crystal	symmetry	system	theory	result	expt.
CuSbPoI2	P3m1	-	HSE06+D3	computed direct gap Eg^dir 0.93 eV; theoretical density 6.65 g/cm^3; decomposition energy (negative if stable) 49 meV per atom	-
TlBa2PaO6	C2/m	-	r²SCAN	computed direct gap Eg^dir 3.06 eV	-
PbReO4I	Pmn21	-	HSE06	computed direct gap Eg^dir 2.98 eV	-
Cd2ZnTe3	C2	-	r2SCAN+rVV10	computed direct gap Eg^dir 1.33 eV	-
tribarium tungstate (Ba3WO6)	R-3	-	r²SCAN	computed direct gap Eg^dir 3.45 eV	-
molybdenum sulfide selenide (MoSeS)	P-6m2	-	HSE06+D3	computed direct gap Eg^dir 1.33 eV; theoretical density 5.89 g/cm^3; decomposition energy (negative if stable) 59 meV per atom	-
K2BeCl4	I-42m	-	HSE06	computed direct gap Eg^dir 6.99 eV	-
BiMnS2Br	C2/m	-	HSE06	computed direct gap Eg^dir 2.62 eV	-
CsBaLaF6	I4mm	-	HSE06	computed direct gap Eg^dir 7.48 eV	-
tungsten dichloride dioxide (WO2Cl2)	Pmn21	-	r²SCAN	computed direct gap Eg^dir 2.94 eV	WO2Cl2 (Cc): band gap 2.8 eV (UV-vis diffuse reflectance)
Ba3Bi2ThO9	P3c1	no spin	r²SCAN	computed direct gap Eg^dir 1.23 eV	-
SbBO3	R3c	-	HSE06	computed direct gap Eg^dir 4.66 eV; computed SOC-corrected band gap 4.64 eV	-
SrPbSiS4	Pnma	-	r²SCAN	computed direct gap Eg^dir 2.51 eV	-
ReAlSi	Imm2	-	HSE06	computed direct gap Eg^dir 1.20 eV	-
NaAgCrO4	Pnma	-	HSE06	computed direct gap Eg^dir 3.21 eV	-
Sr4Zr3(CN2)10	P21212	-	HSE06	computed direct gap Eg^dir 3.98 eV	-
CuMo3Te3I	P-1	-	HSE06	computed direct gap Eg^dir 1.53 eV	-
SrZnBr4	I-42m	-	r2SCAN+rVV10	computed direct gap Eg^dir 4.41 eV	-
gallium arsenate (GaAsO4)	C2221	-	HSE06	computed direct gap Eg^dir 5.44 eV	-
LiAlI4	Pmn21	-	HSE06	computed direct gap Eg^dir 3.90 eV	-
WOSCl6	C2	-	HSE06	computed direct gap Eg^dir 1.36 eV	-
PtZrSe4	R-3m	-	HSE06	computed direct gap Eg^dir 1.56 eV	-
mercury(II) bromide iodide (HgIBr)	Cmc21	-	HSE06+D3	computed direct gap Eg^dir 2.94 eV; theoretical density 6.53 g/cm^3; decomposition energy (negative if stable) 12 meV per atom	HgIBr (alloy, Cmc21): band gap 2.7 eV (approximate absorption edge from UV-vis diffuse reflectance)
K2YInCl6	Fm-3m	-	HSE06	computed direct gap Eg^dir 3.69 eV	-